compound & space group & case & theory & remark & result & observed \\
\hline
hexagonal W$_{2}$SSe$_{3}$ & #187 & - & DFT (LDA) & - & calculated largest gap near E$_{F}$ 0.544 eV; calculated highest occupied to lowest unoccupied eigenvalue gap 0.544 eV & - \\
yavapaiite-type BaGeP2O8 & C2/m & Cl substituting for O (4-fold site), 1 in 24 & vdW-DF-cx & - & calculated largest gap near E$_{F}$ 2.317 eV; calculated highest occupied to lowest unoccupied eigenvalue gap 0.000 eV & - \\
hexagonal SnC & #186 & neutral tin monovacancy (site 2 of 2), 32-atom supercell & DFT-PBEsol & doubtful & calculated largest gap near E$_{F}$ 0.349 eV & - \\
HfSTe & - & neutral tellurium monovacancy in a sheet, 36-atom simulation cell, biaxially strained in-plane by +2.4% & DFT-PBE & - & calculated largest gap near E$_{F}$ 0.492 eV; calculated highest occupied to lowest unoccupied eigenvalue gap 0.000 eV & - \\
C & - & substitutional phosphorus atom in a sheet, 3.12% P substitution & PBE0 & - & calculated largest gap near E$_{F}$ 1.422 eV; calculated highest occupied to lowest unoccupied eigenvalue gap 1.422 eV; total magnetic moment per cell 1 μ_B; maximum local spin moment 0.076 μ_B & - \\
β′-MoO$_{3}$ & - & - & DFT (r2SCAN) & - & calculated largest gap near E$_{F}$ 1.956 eV; calculated highest occupied to lowest unoccupied eigenvalue gap 1.956 eV & MoO3 (orthorhombic alpha-MoO3, Pnma): band gap 3.2 eV \\
SnSb2S2Te2 & - & neutral S-on-Te antisite (next to 3 Sb) in a sheet, under -0.5% of biaxial strain in its plane, 28-atom cell & DFT-PBE & - & calculated largest gap near E$_{F}$ 0.375 eV; calculated highest occupied to lowest unoccupied eigenvalue gap 0.375 eV & - \\
triclinic Na$_{7}$Al$_{3}$O$_{8}$ & #2 & neutral aluminum monovacancy (site 3 of 3), 36-atom supercell & HSE06+D3(BJ) & - & calculated largest gap near E$_{F}$ 1.471 eV; calculated highest occupied to lowest unoccupied eigenvalue gap 0.890 eV; total magnetic moment per cell 3 μ_B; maximum local spin moment 0.734 μ_B & - \\
zinc-blende SiSn & - & antimony replacing tin, 1/16 substitution & DFT-PBEsol & - & calculated largest gap near E$_{F}$ 0.212 eV; calculated highest occupied to lowest unoccupied eigenvalue gap 0.000 eV & - \\
HgZnS2 & R3m & - & revTPSS & - & calculated largest gap near E$_{F}$ 0.511 eV; calculated highest occupied to lowest unoccupied eigenvalue gap 0.511 eV & - \\
rhombohedral LiSbS$_{3}$ & #161 & - & HSE06@PBE & - & calculated largest gap near E$_{F}$ 1.208 eV; calculated highest occupied to lowest unoccupied eigenvalue gap 1.208 eV & - \\
rhombohedral NiPtF$_{6}$ & #148 & - & DFT-PBE & - & calculated largest gap near E$_{F}$ 1.314 eV; calculated highest occupied to lowest unoccupied eigenvalue gap 1.314 eV & - \\
wurtzite ZnO & #186 & neutral oxygen self-interstitial, 36-atom supercell & revPBE & - & calculated largest gap near E$_{F}$ 0.914 eV; calculated highest occupied to lowest unoccupied eigenvalue gap 0.914 eV & undoped ZnO (P63mc): band gap 3.37 eV (300 K) \\
monoclinic YScAl$_{2}$N$_{4}$ & #5 & - & DFT-PBE & - & calculated largest gap near E$_{F}$ 0.986 eV; calculated highest occupied to lowest unoccupied eigenvalue gap 0.986 eV & - \\
rhombohedral Mg$_{2}$HfSiO$_{6}$ & #146 & - & PBE0@PBE & - & calculated largest gap near E$_{F}$ 7.579 eV; calculated highest occupied to lowest unoccupied eigenvalue gap 7.579 eV & - \\
rutile-type NiF$_{2}$ & - & selenium replacing fluorine, -0.8% biaxial strain in the (001) plane, 1/16 doping & PBE0 & doubtful & calculated largest gap near E$_{F}$ 2.505 eV & undoped NiF2 (P42/mnm): band gap 9.0 eV \\
rhodochrosite (MnCO3) & R-3c & - & B3LYP & - & calculated largest gap near E$_{F}$ 5.287 eV; calculated highest occupied to lowest unoccupied eigenvalue gap 5.287 eV; maximum local spin moment 4.569 μ_B & ordered moment 5 μB (calcite, for Mn) \\
γ-LiAlO$_{2}$ & - & neutral lithium monovacancy, 32-atom supercell & DFT (r2SCAN) & - & calculated largest gap near E$_{F}$ 5.355 eV; calculated highest occupied to lowest unoccupied eigenvalue gap 0.000 eV & - \\
orthorhombic Ga$_{4}$P$_{3}$As & #38 & zinc replacing gallium (next to 2 As and 2 P), 1/16 substitution & PBE+D3(BJ) & - & calculated largest gap near E$_{F}$ 1.115 eV; calculated highest occupied to lowest unoccupied eigenvalue gap 0.000 eV & GaP0.75As0.25 (alloy, F-43m): band gap 2.12 eV (300 K, indirect, single-crystal epitaxial film, optical measurement) \\
trigonal B$_{3}$As$_{2}$Sb & #156 & tin replacing arsenic (site 1 of 2), 1/8 substitution & DFT-PBEsol & - & calculated largest gap near E$_{F}$ 0.534 eV; calculated highest occupied to lowest unoccupied eigenvalue gap 0.000 eV & - \\
Al2AsPO8 & P222 & neutral O interstitial, 24-atom cell & PBE+D3(BJ) & - & calculated largest gap near E$_{F}$ 3.258 eV; calculated highest occupied to lowest unoccupied eigenvalue gap 3.258 eV & - \\
GaAlN2 & Pmc21 & B substituting for Ga, 1 in 8 & HSE06@PBE & - & calculated largest gap near E$_{F}$ 4.308 eV; calculated highest occupied to lowest unoccupied eigenvalue gap 4.308 eV & - \\
monoclinic BiSbSe$_{2}$Br$_{2}$ & #11 & - & DFT (LDA) & - & calculated largest gap near E$_{F}$ 1.138 eV; calculated highest occupied to lowest unoccupied eigenvalue gap 1.138 eV & - \\
SrAu2Se4 & I41/a & - & PBE+D3(BJ) & - & calculated largest gap near E$_{F}$ 0.399 eV; calculated highest occupied to lowest unoccupied eigenvalue gap 0.399 eV & - \\